## CoMn4N4 in I4/m
DFT (r2SCAN) results
volume: 9.4 A^3/atom

## Ta26W3Bi in P4/mmm
DFT (PBEsol) results
volume: 17.7 A^3/atom

## TlW2O6 in Cmmm
DFT (r2SCAN) results
volume: 14.6 A^3/atom

## InSbSe in P3m1
r2SCAN+rVV10 results
volume: 31.5 A^3/atom

## Mo3AsTe3 in R-3, spin polarization neglected
DFT (r2SCAN) results
volume: 25.1 A^3/atom

## Dy15Mg2I16Cl31 in P1
optB86b-vdW results
volume: 33.7 A^3/atom

## ordered Ge0.125Si0.875C in F-43m
r2SCAN+rVV10 results
volume: 10.5 A^3/atom

## Ca2PbSnTe4 in R-3m
r2SCAN+rVV10 results
volume: 32.8 A^3/atom

## SiB3N4 in R-3m
DFT (r2SCAN) results
volume: 10.1 A^3/atom

## Y2HgS4 in Fd-3m
DFT (r2SCAN) results
volume: 25.6 A^3/atom

## Pb2Hf5N4 in P-6m2
DFT (r2SCAN) results
volume: 16.1 A^3/atom

## TaCoAl in Imma
DFT (r2SCAN) results
volume: 13.9 A^3/atom

## BiNi2O4 in Fd-3m
DFT (r2SCAN) results
volume: 11.9 A^3/atom

## CsAl5Sb4Te2 in I-4m2
r2SCAN+rVV10 results
volume: 31.6 A^3/atom

## W4SiTe8 in F-43m
r2SCAN+rVV10 results
volume: 24.6 A^3/atom

## Ca2Pd2Sb in Fdd2
DFT (r2SCAN) results
volume: 23.1 A^3/atom

## SrPtSb in P-6m2
r2SCAN+rVV10 results
volume: 26.5 A^3/atom

## SrYSc4Ga2Si2S2 in Pmmn
DFT (r2SCAN) results
volume: 20.6 A^3/atom

## TlSr11Te12O48 in P2
DFT (r2SCAN) results
volume: 15.4 A^3/atom

## CaTe in P63/mmc
r2SCAN+rVV10 results
volume: 32.3 A^3/atom
observed: CaTe (Fm-3m): volume 31.93 Å³/atom (diffraction)

## FeCo3Ga4 in Im-3m
DFT (r2SCAN) results
volume: 11.9 A^3/atom

## La4NiN2 in Cmcm
DFT (r2SCAN) results
volume: 22.4 A^3/atom

## CaMg3In2 in C2/m
r2SCAN+rVV10 results
volume: 24.9 A^3/atom

## KLi9Ba17Sc9Ge12Si6 in Pmm2
r2SCAN+rVV10 results
volume: 27.9 A^3/atom